Computed values

Task: estimate the HSE03 result for HfTiZr4Si4 (space group P4/m) (-1% biaxial strain in the (001) plane).
Answer: density of states within about 0.2 eV of the Fermi level 0.707 states/eV per atom, energy relative to the unstrained cell 3.481 meV/atom and mean in-plane stress, positive in tension -2.964 GPa

Q: What does HSE06 hybrid DFT give for Ba2Ga3Al4Ge (space group P-4m2, no. 115) (+4.5% (001) biaxial strain, out-of-plane dimension fixed)?
A: The density of states within about 0.2 eV of the Fermi level is 0.227 states/eV per atom, the energy relative to the unstrained cell is 33.77 meV/atom and the mean in-plane stress, positive in tension is 4.724 GPa.

Task: estimate the r2SCAN+D4 result for Ga2S2Te (space group R-3m, no. 166) (-2% (0001) biaxial strain).
Answer: density of states within about 0.2 eV of the Fermi level 0.218 states/eV per atom

Q: What does r2SCAN meta-GGA give for niobium(IV) carbide (NbC) (space group P-6m2, no. 187) (under uniaxial strain of -1.6% in the [0001] direction)?
A: The density of states within about 0.2 eV of the Fermi level is 0.779 states/eV per atom, the mean Fermi velocity is 3.684 10⁵ m/s, the energy relative to the unstrained cell is 6.042 meV/atom and the uniaxial stress, positive in tension is -10.71 GPa.

Task: estimate the DFT-LDA result for Hf2Co (space group I4/mcm, no. 140).
Answer: density of states within about 0.2 eV of the Fermi level 1.039 states/eV per atom

Task: estimate the BLYP result for NiAuAgIn (space group F-43m).
Answer: density of states within about 0.2 eV of the Fermi level 0.488 states/eV per atom and mean Fermi velocity 7.782 10⁵ m/s

Task: estimate the HSE06 hybrid DFT result for SnMoSe4 (space group C2/m, no. 12).
Answer: density of states within about 0.2 eV of the Fermi level 0.433 states/eV per atom

Task: estimate the DFT (PBEsol) result for Fe3Ga (space group Pm-3n, no. 223).
Answer: density of states within about 0.2 eV of the Fermi level 0.655 states/eV per atom, spin polarisation near the Fermi level -4.07 % and largest spin moment on one atom 2.172 μB
Measurements on Fe3Ga (Fm-3m) find an ordered moment of 2.5 μB (for Fe).

Q: What does r2SCAN meta-GGA give for HfTiW2C3 (space group Cm, no. 8)?
A: The density of states within about 0.2 eV of the Fermi level is 0.359 states/eV per atom.

Task: estimate the SCAN result for Hf3Pt (space group Pm-3n, no. 223).
Answer: density of states within about 0.2 eV of the Fermi level 1.073 states/eV per atom

Q: What does r2SCAN meta-GGA give for Hf5ZrC2 (space group C2) (on the lattice of Hf5ZrO2)?
A: The density of states within about 0.2 eV of the Fermi level is 0.646 states/eV per atom.

Q: What does DFT (PBEsol) give for LuTiZr6 (space group P-6m2, no. 187)?
A: The density of states within about 0.2 eV of the Fermi level is 0.788 states/eV per atom.

Task: estimate the WC result for Nb8Cr (space group I4/mmm, no. 139).
Answer: density of states within about 0.2 eV of the Fermi level 1.354 states/eV per atom

Q: What does r2SCAN meta-GGA give for Y3CoTe (space group P21/m) (+1.5% shear strain between [010] and [100])?
A: The density of states within about 0.2 eV of the Fermi level is 0.635 states/eV per atom, the energy relative to the unstrained cell is 0.667 meV/atom and the shear stress is 0.542 GPa.

Task: estimate the DFT (PBEsol) result for Ta5W3 (space group P4/mmm, no. 123) (under uniaxial strain of -0.8% in the [001] direction).
Answer: density of states within about 0.2 eV of the Fermi level 0.895 states/eV per atom, energy relative to the unstrained cell 0.696 meV/atom and uniaxial stress, positive in tension -1.773 GPa

Q: What does r2SCAN+rVV10 give for LiMgLa2Co2Si4 (space group C222, no. 21) (remark: doubtful: the run may have ended in a false, metastable or unconverged electronic or spin state)?
A: The density of states within about 0.2 eV of the Fermi level is 0.380 states/eV per atom, the spin polarisation near the Fermi level is -27.81 % and the largest spin moment on one atom is 1.715 μB.